First-principles data

According to HSE, Li₂CdSnS₃Se (space group Cm) has a ΔEf of -0.96 eV atom⁻¹.
At the PET-OMat-S (machine-learned potential) level, EuLa₂Ga₃ (space group P4/mmm) shows a Hill shear modulus of 22.49 GPa, a VRH Young's modulus of 57.88 GPa, an elastic tensor component C11 of 59.61 GPa, an elastic tensor component C12 of 35.94 GPa, an elastic tensor component C13 of 39.38 GPa and an elastic tensor component C33 of 58.48 GPa.
At the MEAM (force field) level, TiPd2 (space group I4/mmm) (-3% uniaxial strain along [001]) shows a cell volume per atom of 15.0 Å³ per atom.
According to GGA-PBEsol, Ti₃VCN₃ (space group P4mm) (remark: without LO-TO splitting) has a highest-frequency Γ mode without LO–TO splitting of 659 cm⁻¹.
At the r²SCAN level, MnFe₂Si (space group Fm3̄m) (biaxial ε∥ = -0.8%, (110) plane) shows a cell volume per atom of 10.6 Å³ per atom. When unstrained MnFe2Si (Fm-3m) is measured, the volume is 10.92 Å³/atom (diffraction).
According to HSE, HfPbO₄ (space group Cmmm) (fixed HfSnO₄ cell) has a theoretical VBM–CBM gap of 3.19 eV.
At the HSE level, LaNiO₃ (space group Imma) (shear strain of +0.75% between the [010] and [001] directions) shows a theoretical VBM–CBM gap of 0.00 eV. Measurements on unstrained LaNiO3 (phase not stated) find a band gap of 0 eV (metallic, no gap).
At the r²SCAN+SOC level, MgLaCu (space group P4/nmm) shows a cell volume per atom of 23.8 Å³ per atom.
According to LMBJ, CsRb₃Na₄Se₂Te₂ (space group I4mm) (remark: doubtful) has a hole effective mass mh* harmonically averaged over directions of 1.508 m0.
According to PET-MAD-S 1.6+D3(BJ) (machine-learned potential), MgCa2F6 (space group P-31m) has a bulk modulus of 82 GPa.
At the BEEF-vdW level, HfZr₃C (space group Pm3̄m) (remark: without LO-TO splitting) shows a highest-frequency Γ mode without LO–TO splitting of 486 cm⁻¹.
According to MS2, TaTiSi₄ (space group Cm) has an average DOS within approximately ±0.2 eV of the Fermi level of 0.416 states/eV per atom.